Relaxed structures from a DFT study of Ba on Nb's site in LiNbO3 (R3c)

They can include metastable forms and reference structures, such as a clean host or a free molecule. Learned potentials proposed many of the starting structures, and made any amorphous part.

A periodic cell (BaLi16Nb15O48, charge -3), relaxed in r2SCAN with forces of up to 0.50 eV/Å left:
80
Lattice="-5.1376 -8.8986 0 -10.2753 0 0 -5.1376 -2.9662 -9.2559" pbc="T T T"
Li -15.434 -11.838 -9.253
Li -5.141 -2.969 -9.062
Nb -17.957 -10.364 -8.552
Nb -12.871 -10.371 -8.55
Nb -15.405 -5.963 -8.547
Nb -10.273 -5.932 -8.547
O -9.356 -10.415 -7.817
O -14.614 -4.49 -7.813
O -6.845 -2.895 -7.821
O -14.534 -10.533 -7.665
O -17.264 -8.845 -7.664
O -12.169 -8.78 -7.704
O -14.442 -7.328 -7.658
O -9.306 -7.325 -7.695
O -6.862 -6.154 -7.705
O -11.965 -6.083 -7.696
O -9.556 -4.398 -7.694
O -11.792 -2.868 -7.703
Li -10.309 -8.925 -6.955
Li -7.668 -4.467 -6.955
Li -15.412 -8.907 -6.933
Li -12.843 -4.411 -6.948
Nb -12.8 -7.387 -6.216
Nb -7.754 -7.39 -6.219
Nb -10.279 -3.023 -6.216
Ba -5.134 -2.967 -5.852
O -8.718 -8.826 -5.4
O -13.56 -5.84 -5.396
O -8.555 -3.138 -5.397
O -16.024 -10.332 -5.328
O -11.285 -9.788 -5.321
O -13.864 -8.713 -5.324
O -16.356 -7.652 -5.318
O -11.178 -7.352 -5.314
O -8.595 -6.004 -5.319
O -6.432 -4.872 -5.324
O -11.051 -4.451 -5.321
O -13.105 -3.135 -5.32
Li -17.902 -10.31 -4.614
Li -12.945 -10.348 -4.606
Li -15.397 -6.034 -4.606
Li -10.272 -5.937 -4.457
Nb -7.657 -4.514 -3.952
Nb -15.412 -8.899 -3.929
Nb -10.353 -8.906 -3.946
Nb -12.807 -4.375 -3.948
O -6.829 -9.1 -3.06
O -14.734 -7.336 -3.06
O -9.584 -7.335 -3.055
O -11.833 -5.83 -3.055
O -9.405 -4.641 -3.057
O -4.273 -4.576 -3.141
O -6.965 -2.909 -3.131
O -9.264 -1.368 -3.055
O -4.174 -1.419 -3.141
O -11.954 -9.005 -2.889
O -6.776 -5.849 -2.891
O -12.091 -2.956 -2.883
Li -7.781 -7.428 -2.266
Li -12.819 -7.347 -2.266
Li -10.222 -3.031 -2.264
Li -5.136 -2.971 -2.276
Nb -10.277 -5.936 -1.676
Nb -5.142 -5.942 -1.611
Nb -7.71 -1.478 -1.609
Nb -2.56 -1.482 -1.609
O -8.438 -8.826 -0.796
O -11.275 -7.296 -0.756
O -13.695 -6.083 -0.798
O -8.597 -6.128 -0.757
O -10.946 -4.393 -0.752
O -8.695 -2.901 -0.799
O -13.55 -8.888 -0.703
O -6.08 -7.293 -0.71
O -5.804 -4.378 -0.739
O -3.584 -2.842 -0.74
O -6.028 -1.684 -0.733
O -11.197 -1.625 -0.705
Li -7.717 -4.486 -0.003
Li -12.807 -4.447 -0.002

A periodic cell (BaLi16Nb15O48, charge -1), relaxed in r2SCAN with forces of up to 0.54 eV/Å left:
80
Lattice="-5.1376 -8.8986 0 -10.2753 0 0 -5.1376 -2.9662 -9.2559" pbc="T T T"
Li -12.848 -7.449 -9.24
Li -5.149 -2.945 -9.065
Nb -17.919 -10.374 -8.616
Nb -12.893 -10.39 -8.568
Nb -10.291 -5.888 -8.585
Nb -15.364 -5.891 -8.507
O -9.34 -10.447 -7.912
O -9.248 -7.269 -7.763
O -6.861 -2.921 -7.849
O -14.548 -10.535 -7.671
O -17.256 -8.85 -7.695
O -14.398 -7.291 -7.658
O -11.946 -6.127 -7.679
O -6.847 -6.106 -7.664
O -14.667 -4.415 -7.729
O -9.559 -4.385 -7.719
O -11.809 -2.876 -7.724
O -12.1 -8.921 -7.566
Li -10.178 -8.823 -7.391
Li -15.387 -8.908 -6.943
Li -12.919 -4.364 -6.889
Li -7.674 -4.403 -6.936
Nb -7.677 -7.335 -6.344
Nb -10.307 -3.029 -6.262
Nb -12.791 -7.401 -6.211
Ba -5.323 -2.603 -5.855
O -8.743 -8.906 -5.519
O -13.901 -8.715 -5.374
O -11.152 -4.416 -5.366
O -8.577 -3.215 -5.427
O -16.012 -10.36 -5.325
O -16.364 -7.646 -5.344
O -11.116 -7.505 -5.321
O -8.562 -6.069 -5.303
O -13.518 -5.901 -5.337
O -6.365 -4.725 -5.335
O -13.332 -3.188 -5.339
Li -8.226 -1.543 -4.715
Li -15.389 -5.963 -4.633
Li -12.701 -1.541 -4.625
Li -10.324 -5.864 -4.512
O -11.679 -9.788 -4.362
Nb -9.965 -8.727 -4.021
Nb -7.634 -4.558 -3.96
Nb -12.869 -4.37 -3.96
Nb -15.434 -8.853 -3.926
O -11.879 -9.058 -3.075
O -6.831 -9.068 -3.065
O -14.713 -7.336 -3.067
O -11.801 -5.803 -3.077
O -9.42 -4.649 -3.057
O -4.295 -4.587 -3.099
O -9.255 -1.353 -3.076
O -4.124 -1.368 -3.146
O -9.466 -7.318 -2.974
O -7.014 -3.012 -3.017
O -12.111 -2.908 -2.96
O -6.75 -5.898 -2.944
Li -12.835 -7.275 -2.314
Li -10.267 -2.993 -2.342
Li -5.122 -2.941 -2.278
Li -7.679 -7.399 -2.164
Nb -5.139 -5.926 -1.615
Nb -10.295 -5.82 -1.633
Nb -7.736 -1.564 -1.635
Nb -2.533 -1.481 -1.602
O -13.458 -8.874 -0.826
O -8.429 -8.821 -0.815
O -11.265 -7.302 -0.836
O -13.689 -6.073 -0.824
O -3.581 -2.831 -0.773
O -6.024 -1.68 -0.772
O -6.106 -7.278 -0.725
O -8.614 -6.079 -0.712
O -5.822 -4.398 -0.713
O -10.994 -4.347 -0.706
O -8.712 -2.9 -0.736
O -11.16 -1.627 -0.708
Li -10.295 -8.868 -0.071
Li -2.586 -4.427 -0.068

A periodic cell (BaLi16Nb15O48, charge +1), relaxed in r2SCAN with forces of up to 0.35 eV/Å left:
80
Lattice="-5.1376 -8.8986 0 -10.2753 0 0 -5.1376 -2.9662 -9.2559" pbc="T T T"
Li -12.842 -7.412 -9.183
Li -5.163 -3.061 -9.084
Nb -18.034 -10.446 -8.613
Nb -12.725 -10.342 -8.569
Nb -15.373 -5.991 -8.626
Nb -10.267 -5.945 -8.514
O -14.63 -4.482 -7.877
O -6.82 -6.189 -7.794
O -11.773 -2.826 -7.776
O -14.503 -10.467 -7.677
O -9.32 -10.448 -7.678
O -17.178 -8.885 -7.721
O -14.379 -7.307 -7.686
O -11.97 -6.096 -7.683
O -6.826 -2.893 -7.749
O -12.148 -8.806 -7.645
O -9.285 -7.288 -7.612
O -9.616 -4.412 -7.58
Li -7.686 -4.531 -7.242
Li -12.806 -4.425 -7.216
Li -10.313 -8.935 -6.881
Li -15.291 -8.828 -6.94
Nb -7.58 -7.628 -6.425
Nb -10.137 -2.765 -6.385
Nb -12.836 -7.332 -6.193
Ba -5.09 -3.172 -5.811
O -6.792 -4.997 -5.462
O -12.837 -3.343 -5.483
O -16.064 -10.282 -5.359
O -8.663 -8.717 -5.356
O -16.275 -7.643 -5.374
O -8.065 -5.784 -5.434
O -11.539 -4.085 -5.435
O -11.128 -9.898 -5.329
O -13.827 -8.722 -5.329
O -11.173 -7.357 -5.327
O -13.644 -5.835 -5.313
O -8.652 -3.13 -5.29
Li -12.859 -10.265 -4.598
Li -17.86 -10.314 -4.536
Li -5.213 -6.107 -4.544
Li -10.311 -5.986 -4.403
Nb -10.344 -8.91 -3.959
Nb -15.392 -8.897 -3.915
Nb -12.895 -4.537 -3.765
Nb -7.805 -4.393 -3.752
O -4.138 -1.413 -3.165
O -6.819 -9.11 -3.067
O -9.57 -7.256 -3.105
O -9.548 -4.599 -3.133
O -4.407 -4.556 -3.119
O -6.936 -2.851 -3.111
O -9.261 -1.363 -3.058
O -14.777 -7.307 -3.046
O -11.884 -5.903 -3.04
O -11.948 -9.021 -2.925
O -6.819 -5.77 -2.918
O -12.213 -3.003 -2.938
Li -7.757 -7.441 -2.376
Li -12.869 -7.431 -2.286
Li -10.344 -2.972 -2.278
Li -5.129 -2.905 -2.212
Nb -10.233 -6.02 -1.595
Nb -5.157 -5.918 -1.581
Nb -7.707 -1.472 -1.609
Nb -2.601 -1.442 -1.609
O -8.674 -2.923 -0.859
O -8.449 -8.815 -0.762
O -11.268 -7.334 -0.773
O -13.719 -6.053 -0.779
O -10.936 -4.42 -0.812
O -11.207 -1.671 -0.772
O -13.581 -8.843 -0.725
O -6.094 -7.321 -0.713
O -8.563 -6.097 -0.733
O -5.821 -4.396 -0.683
O -3.622 -2.81 -0.719
O -6.057 -1.677 -0.701
Li -10.313 -8.899 -0.081
Li -12.784 -4.385 -0.132

A periodic cell (BaLi16Nb15O48, charge +3), relaxed in r2SCAN with forces of up to 0.40 eV/Å left:
80
Lattice="-5.1376 -8.8986 0 -10.2753 0 0 -5.1376 -2.9662 -9.2559" pbc="T T T"
Li -5.142 -2.973 -9.079
Nb -18.014 -10.442 -8.617
Nb -12.779 -10.377 -8.613
Nb -15.445 -5.882 -8.613
Nb -10.272 -5.931 -8.477
O -14.538 -10.488 -7.694
O -9.344 -10.431 -7.73
O -17.222 -8.859 -7.702
O -12.214 -8.803 -7.747
O -14.48 -7.351 -7.693
O -6.821 -6.179 -7.747
O -14.644 -4.483 -7.741
O -6.833 -2.875 -7.737
O -11.788 -2.816 -7.748
O -11.929 -6.135 -7.555
O -9.283 -7.266 -7.548
O -9.619 -4.409 -7.544
Li -7.7 -4.504 -7.155
Li -12.793 -4.423 -7.171
Li -10.323 -8.87 -7.147
Li -15.413 -8.903 -6.968
Nb -7.605 -7.643 -6.365
Nb -13.093 -7.392 -6.357
Nb -10.129 -2.763 -6.355
Ba -5.13 -2.968 -5.8
O -11.204 -9.475 -5.429
O -11.248 -7.976 -5.419
O -8.016 -5.747 -5.421
O -6.732 -4.962 -5.438
O -11.552 -4.087 -5.425
O -12.872 -3.374 -5.44
O -16.081 -10.293 -5.341
O -13.883 -8.785 -5.348
O -8.654 -8.77 -5.285
O -16.287 -7.641 -5.339
O -13.555 -5.924 -5.282
O -8.619 -3.102 -5.286
Li -12.938 -10.25 -4.522
Li -5.208 -6.084 -4.525
Li -12.678 -1.477 -4.513
Li -10.289 -5.935 -4.4
Nb -15.411 -8.897 -3.886
Nb -10.168 -8.869 -3.732
Nb -12.87 -4.55 -3.738
Nb -7.776 -4.378 -3.74
O -9.487 -7.237 -3.122
O -11.802 -5.959 -3.12
O -9.53 -4.594 -3.123
O -4.388 -4.577 -3.134
O -6.906 -2.811 -3.129
O -4.116 -1.517 -3.139
O -6.829 -9.144 -3.042
O -14.771 -7.318 -3.04
O -9.224 -1.347 -3.038
O -11.838 -9.035 -2.889
O -6.804 -5.739 -2.893
O -12.18 -3.029 -2.893
Li -12.848 -7.444 -2.311
Li -7.678 -7.406 -2.317
Li -10.297 -2.95 -2.312
Li -5.136 -2.972 -2.159
Nb -10.274 -5.935 -1.557
Nb -5.134 -5.926 -1.573
Nb -7.702 -1.495 -1.576
Nb -2.579 -1.481 -1.569
O -8.476 -8.837 -0.795
O -11.254 -7.314 -0.77
O -13.688 -6.052 -0.802
O -8.586 -6.095 -0.774
O -10.977 -4.391 -0.774
O -8.669 -2.921 -0.801
O -13.555 -8.85 -0.723
O -6.11 -7.322 -0.729
O -5.779 -4.397 -0.658
O -3.588 -2.817 -0.665
O -6.053 -1.702 -0.654
O -11.163 -1.635 -0.725
Li -10.332 -8.888 -0.026
Li -7.686 -4.5 -0.031
Li -12.809 -4.416 -0.036

A periodic cell (BaLi16Nb15O48, charge -2, atomic moments summing to 0.9 μB), relaxed in r2SCAN with forces of up to 0.15 eV/Å left:
80
Lattice="-5.1376 -8.8986 0 -10.2753 0 0 -5.1376 -2.9662 -9.2559" pbc="T T T"
Li -15.441 -11.844 -9.253
Li -7.697 -7.413 -9.231
Li -5.133 -2.938 -9.036
Nb -17.944 -10.371 -8.564
Nb -12.889 -10.385 -8.57
Nb -15.415 -5.92 -8.52
Nb -10.284 -5.924 -8.543
O -9.348 -10.424 -7.824
O -12.194 -8.766 -7.763
O -6.832 -2.875 -7.801
O -14.539 -10.537 -7.667
O -17.272 -8.846 -7.662
O -9.297 -7.319 -7.696
O -11.953 -6.088 -7.67
O -6.854 -6.149 -7.675
O -14.648 -4.458 -7.737
O -9.55 -4.399 -7.696
O -11.79 -2.868 -7.7
O -14.453 -7.316 -7.643
Li -10.302 -8.89 -7.05
Li -15.438 -8.925 -6.937
Li -7.654 -4.455 -6.947
Li -12.855 -4.41 -6.937
Nb -12.873 -7.441 -6.265
Nb -7.764 -7.417 -6.225
Nb -10.273 -3.026 -6.217
Ba -5.172 -2.837 -5.811
O -11.334 -9.63 -5.439
O -8.728 -8.855 -5.382
O -13.525 -5.899 -5.381
O -8.554 -3.131 -5.394
O -16.044 -10.353 -5.32
O -13.9 -8.744 -5.347
O -16.366 -7.652 -5.314
O -11.185 -7.487 -5.308
O -8.573 -6.014 -5.308
O -6.407 -4.812 -5.332
O -11.056 -4.464 -5.327
O -13.157 -3.192 -5.34
Li -17.891 -10.356 -4.626
Li -12.993 -10.341 -4.602
Li -15.404 -6.024 -4.615
Li -10.266 -5.938 -4.463
Nb -7.651 -4.512 -3.951
Nb -15.439 -8.899 -3.919
Nb -10.259 -8.85 -3.852
Nb -12.803 -4.404 -3.938
O -6.956 -2.89 -3.157
O -6.847 -9.107 -3.052
O -14.732 -7.353 -3.061
O -11.795 -5.863 -3.074
O -4.264 -4.596 -3.14
O -9.259 -1.36 -3.054
O -4.187 -1.449 -3.149
O -9.525 -7.342 -3.038
O -9.407 -4.647 -3.045
O -11.908 -9.023 -2.92
O -6.761 -5.84 -2.905
O -12.095 -2.952 -2.904
Li -12.808 -7.365 -2.282
Li -10.216 -3.005 -2.291
Li -5.136 -2.995 -2.25
Li -7.724 -7.406 -2.232
Nb -10.297 -5.869 -1.638
Nb -5.127 -5.943 -1.609
Nb -7.711 -1.493 -1.617
Nb -2.543 -1.503 -1.594
O -8.436 -8.839 -0.799
O -11.26 -7.291 -0.767
O -13.684 -6.088 -0.802
O -8.609 -6.122 -0.769
O -8.699 -2.886 -0.771
O -13.527 -8.89 -0.718
O -6.089 -7.295 -0.725
O -10.977 -4.372 -0.722
O -5.794 -4.38 -0.743
O -3.574 -2.848 -0.74
O -6.026 -1.693 -0.735
O -11.183 -1.625 -0.685
Li -7.697 -4.497 -0.038

A periodic cell (BaLi16Nb15O48, atomic moments summing to 0.8 μB), relaxed in r2SCAN with forces of up to 0.41 eV/Å left:
80
Lattice="-5.1376 -8.8986 0 -10.2753 0 0 -5.1376 -2.9662 -9.2559" pbc="T T T"
Li -12.828 -7.442 -9.225
Li -10.286 -2.967 -9.24
Li -5.198 -3.035 -9.076
Nb -18.04 -10.477 -8.589
Nb -15.356 -5.989 -8.621
Nb -12.827 -10.357 -8.548
Nb -10.272 -5.942 -8.526
O -6.82 -6.199 -7.806
O -14.629 -4.49 -7.847
O -6.82 -2.899 -7.81
O -9.338 -10.44 -7.681
O -17.18 -8.909 -7.708
O -12.164 -8.803 -7.67
O -14.399 -7.331 -7.69
O -11.967 -6.088 -7.692
O -9.585 -4.402 -7.65
O -11.801 -2.858 -7.716
O -14.518 -10.557 -7.649
O -9.286 -7.291 -7.626
Li -7.694 -4.53 -7.288
Li -12.826 -4.434 -6.997
Li -15.298 -8.913 -6.946
Li -10.333 -8.938 -6.908
Nb -7.579 -7.626 -6.437
Nb -12.824 -7.355 -6.215
Nb -10.228 -2.93 -6.247
Ba -5.218 -3.154 -5.832
O -6.817 -5.033 -5.487
O -8.667 -8.703 -5.357
O -16.276 -7.648 -5.377
O -13.618 -5.826 -5.378
O -8.097 -5.806 -5.429
O -13.103 -3.161 -5.428
O -16.051 -10.308 -5.344
O -11.146 -9.873 -5.329
O -13.83 -8.72 -5.327
O -11.171 -7.362 -5.335
O -11.23 -4.328 -5.333
O -8.597 -3.111 -5.298
Li -17.9 -10.312 -4.586
Li -12.883 -10.264 -4.609
Li -15.423 -6.103 -4.566
Li -10.367 -5.912 -4.446
Nb -10.344 -8.892 -3.959
Nb -15.393 -8.896 -3.917
Nb -12.822 -4.467 -3.858
Nb -7.797 -4.38 -3.763
O -4.337 -4.548 -3.182
O -6.816 -9.082 -3.068
O -14.763 -7.303 -3.059
O -9.573 -7.24 -3.116
O -9.503 -4.579 -3.085
O -6.922 -2.845 -3.103
O -9.256 -1.356 -3.054
O -4.146 -1.387 -3.147
O -11.869 -5.865 -3.044
O -11.953 -9.001 -2.919
O -6.798 -5.756 -2.935
O -12.168 -2.965 -2.933
Li -7.761 -7.414 -2.353
Li -12.866 -7.386 -2.304
Li -10.321 -2.968 -2.253
Li -5.1 -2.934 -2.236
Nb -10.267 -6.022 -1.607
Nb -5.143 -5.927 -1.591
Nb -7.69 -1.461 -1.607
Nb -2.586 -1.441 -1.614
O -8.442 -8.801 -0.786
O -11.27 -7.343 -0.751
O -13.711 -6.07 -0.773
O -10.935 -4.415 -0.813
O -8.669 -2.908 -0.848
O -11.199 -1.654 -0.759
O -13.59 -8.85 -0.712
O -6.1 -7.277 -0.717
O -8.584 -6.103 -0.742
O -5.8 -4.367 -0.726
O -3.6 -2.809 -0.735
O -6.044 -1.656 -0.707
Li -12.78 -4.389 -0.155

A periodic cell (BaLi16Nb15O48, charge +2, atomic moments summing to 0.8 μB), relaxed in r2SCAN with forces of up to 0.21 eV/Å left:
80
Lattice="-5.1376 -8.8986 0 -10.2753 0 0 -5.1376 -2.9662 -9.2559" pbc="T T T"
Li -12.827 -7.428 -9.211
Li -5.155 -3.03 -9.086
Nb -18.025 -10.44 -8.62
Nb -12.741 -10.359 -8.591
Nb -15.386 -5.955 -8.6
Nb -10.27 -5.937 -8.505
O -6.811 -6.184 -7.771
O -14.637 -4.469 -7.811
O -11.778 -2.818 -7.766
O -14.515 -10.473 -7.686
O -9.323 -10.433 -7.695
O -17.186 -8.869 -7.72
O -12.165 -8.807 -7.694
O -14.392 -7.314 -7.67
O -6.825 -2.883 -7.74
O -9.278 -7.275 -7.591
O -11.95 -6.113 -7.641
O -9.62 -4.409 -7.573
Li -7.695 -4.521 -7.206
Li -12.787 -4.429 -7.212
Li -10.299 -8.888 -6.961
Li -15.336 -8.849 -6.948
Nb -7.591 -7.638 -6.405
Nb -10.132 -2.764 -6.38
Nb -12.91 -7.383 -6.234
Ba -5.103 -3.078 -5.823
O -6.767 -4.981 -5.451
O -12.854 -3.367 -5.461
O -16.075 -10.292 -5.353
O -11.194 -9.78 -5.402
O -16.282 -7.646 -5.36
O -8.037 -5.766 -5.436
O -11.551 -4.092 -5.435
O -13.857 -8.757 -5.337
O -8.658 -8.751 -5.34
O -11.18 -7.558 -5.326
O -13.6 -5.884 -5.301
O -8.646 -3.123 -5.291
Li -12.913 -10.281 -4.565
Li -17.849 -10.338 -4.54
Li -5.212 -6.099 -4.538
Li -10.336 -6.013 -4.434
Nb -15.41 -8.898 -3.9
Nb -10.26 -8.85 -3.845
Nb -12.882 -4.549 -3.743
Nb -7.805 -4.391 -3.745
O -4.156 -1.458 -3.191
O -6.834 -9.13 -3.06
O -9.517 -7.258 -3.107
O -11.838 -5.931 -3.072
O -9.552 -4.613 -3.132
O -4.402 -4.57 -3.139
O -6.932 -2.835 -3.129
O -14.778 -7.32 -3.043
O -9.251 -1.355 -3.047
O -11.897 -9.028 -2.914
O -6.812 -5.759 -2.911
O -12.198 -3.01 -2.918
Li -12.864 -7.435 -2.297
Li -7.706 -7.43 -2.34
Li -10.321 -2.962 -2.289
Li -5.137 -2.937 -2.197
Nb -10.253 -5.963 -1.57
Nb -5.147 -5.921 -1.581
Nb -7.708 -1.482 -1.598
Nb -2.581 -1.461 -1.589
O -8.456 -8.827 -0.778
O -11.257 -7.32 -0.78
O -13.703 -6.053 -0.795
O -10.956 -4.401 -0.787
O -8.678 -2.921 -0.832
O -13.566 -8.847 -0.726
O -6.102 -7.324 -0.727
O -8.575 -6.09 -0.748
O -5.804 -4.393 -0.685
O -3.61 -2.816 -0.711
O -11.192 -1.657 -0.739
O -6.058 -1.686 -0.688
Li -10.322 -8.894 -0.069
Li -12.803 -4.392 -0.093

A periodic cell (BaLi16Nb15O48, charge +1), relaxed in r2SCAN with forces of up to 0.48 eV/Å left:
80
Lattice="-5.1376 -8.8986 0 -10.2753 0 0 -5.1376 -2.9662 -9.2559" pbc="T T T"
Li -12.791 -7.439 -9.192
Li -10.226 -3.014 -9.212
Li -5.212 -3.069 -9.078
Nb -15.374 -5.981 -8.623
Nb -17.89 -10.519 -8.516
Nb -12.79 -10.386 -8.474
Nb -10.231 -5.958 -8.528
O -6.824 -6.169 -7.778
O -14.665 -4.477 -7.835
O -11.619 -3 -7.799
O -17.164 -8.882 -7.713
O -14.411 -7.315 -7.673
O -11.94 -6.127 -7.703
O -6.767 -2.904 -7.722
O -14.466 -10.579 -7.579
O -9.437 -10.325 -7.611
O -12.165 -8.797 -7.598
O -9.263 -7.32 -7.644
O -9.521 -4.472 -7.587
Li -12.788 -4.499 -7.175
Li -7.657 -4.513 -7.247
Li -15.284 -8.929 -6.916
Li -10.36 -8.804 -6.791
O -18.675 -10.872 -6.669
Nb -7.563 -7.586 -6.418
Nb -12.856 -7.346 -6.229
Nb -10.24 -2.984 -6.215
Ba -5.173 -3.253 -5.681
O -16.266 -7.66 -5.361
O -8.137 -5.836 -5.355
O -13.625 -5.7 -5.431
O -6.881 -5.037 -5.442
O -16.089 -10.345 -5.339
O -11.125 -9.91 -5.289
O -13.839 -8.7 -5.314
O -8.709 -8.566 -5.307
O -11.227 -7.35 -5.294
O -11.389 -4.289 -5.341
O -8.633 -3.15 -5.222
Li -12.897 -10.293 -4.61
Li -7.666 -10.136 -4.579
Li -15.433 -6.126 -4.49
Li -10.24 -5.919 -4.532
Nb -15.396 -8.929 -3.902
Nb -10.388 -8.887 -3.921
Nb -12.769 -4.622 -3.846
Nb -7.816 -4.404 -3.689
O -4.316 -4.613 -3.184
O -12.278 -2.933 -3.152
O -6.829 -9.082 -3.069
O -6.915 -2.87 -3.076
O -4.164 -1.375 -3.147
O -14.768 -7.344 -3.029
O -9.609 -7.235 -3.049
O -9.552 -4.608 -3.046
O -9.253 -1.369 -3.026
O -11.984 -8.996 -2.877
O -11.941 -5.935 -2.909
O -6.806 -5.783 -2.895
Li -7.743 -7.437 -2.322
Li -10.38 -2.963 -2.296
Li -12.927 -7.456 -2.173
Li -5.086 -2.993 -2.219
Nb -7.674 -1.485 -1.574
Nb -2.609 -1.464 -1.638
Nb -10.217 -6.035 -1.533
Nb -5.121 -5.964 -1.548
O -10.957 -4.43 -0.802
O -8.655 -2.925 -0.817
O -3.581 -2.856 -0.76
O -11.197 -1.713 -0.826
O -8.398 -8.841 -0.741
O -6.077 -7.309 -0.652
O -13.715 -6.163 -0.704
O -8.558 -6.109 -0.674
O -5.778 -4.4 -0.714
O -6.011 -1.692 -0.712
O -13.539 -8.884 -0.6
O -11.231 -7.355 -0.634
Li -12.801 -4.463 -0.118

A periodic cell (BaLi16Nb15O48, charge -3), relaxed in r2SCAN with forces of up to 0.45 eV/Å left:
80
Lattice="-5.1376 -8.8986 0 -10.2753 0 0 -5.1376 -2.9662 -9.2559" pbc="T T T"
Li -12.811 -7.457 -9.242
Li -10.316 -2.957 -9.203
Li -5.145 -2.984 -9.016
Nb -17.99 -10.326 -8.615
Nb -12.896 -10.416 -8.458
Nb -15.426 -5.989 -8.538
Nb -10.24 -5.934 -8.536
O -9.358 -10.422 -7.816
O -14.632 -4.495 -7.835
O -11.795 -2.889 -7.796
O -17.25 -8.866 -7.663
O -12.183 -8.802 -7.657
O -9.3 -7.341 -7.683
O -6.868 -6.153 -7.686
O -11.965 -6.126 -7.732
O -6.793 -2.885 -7.723
O -14.542 -10.587 -7.58
O -14.453 -7.337 -7.634
O -9.623 -4.404 -7.633
Li -12.858 -4.503 -7.115
Li -10.323 -8.953 -6.94
Li -15.399 -8.932 -6.881
Li -7.703 -4.404 -6.898
Nb -12.801 -7.371 -6.222
Nb -7.74 -7.427 -6.212
Nb -10.575 -3.06 -6.16
Ba -4.875 -2.991 -5.809
O -8.705 -8.858 -5.391
O -13.543 -5.775 -5.445
O -12.7 -3.09 -5.442
O -15.985 -10.237 -5.31
O -11.245 -9.917 -5.292
O -13.823 -8.684 -5.292
O -16.338 -7.616 -5.309
O -11.18 -7.435 -5.301
O -8.527 -6.034 -5.292
O -10.972 -4.663 -5.274
O -6.417 -4.741 -5.33
O -8.729 -3.184 -5.32
Li -12.987 -10.403 -4.707
Li -17.846 -10.261 -4.566
Li -15.414 -5.978 -4.599
Li -10.187 -6.071 -4.423
Nb -7.705 -4.415 -4.021
Nb -10.369 -8.955 -3.939
Nb -15.389 -8.885 -3.907
Nb -12.69 -4.432 -3.946
O -4.19 -4.536 -3.221
O -14.705 -7.306 -3.066
O -6.976 -2.88 -3.111
O -4.132 -1.451 -3.147
O -6.817 -9.072 -3.022
O -9.578 -7.37 -3.031
O -11.828 -5.848 -3.023
O -9.382 -4.683 -2.999
O -9.273 -1.358 -3.03
O -11.942 -9.004 -2.877
O -6.745 -5.804 -2.923
O -12.067 -2.96 -2.89
Li -12.826 -7.358 -2.264
Li -7.747 -7.398 -2.265
Li -5.113 -3 -2.268
Li -10.209 -3.042 -2.235
Nb -10.215 -5.959 -1.634
Nb -5.2 -5.959 -1.638
Nb -7.7 -1.498 -1.597
Nb -2.554 -1.473 -1.603
O -11.263 -7.308 -0.767
O -13.7 -6.089 -0.808
O -5.776 -4.368 -0.762
O -8.687 -2.912 -0.785
O -13.556 -8.896 -0.71
O -8.422 -8.846 -0.729
O -6.09 -7.286 -0.687
O -8.572 -6.147 -0.7
O -10.945 -4.412 -0.735
O -3.572 -2.837 -0.72
O -6.019 -1.685 -0.723
O -11.197 -1.646 -0.7
Li -12.821 -4.451 -0.03
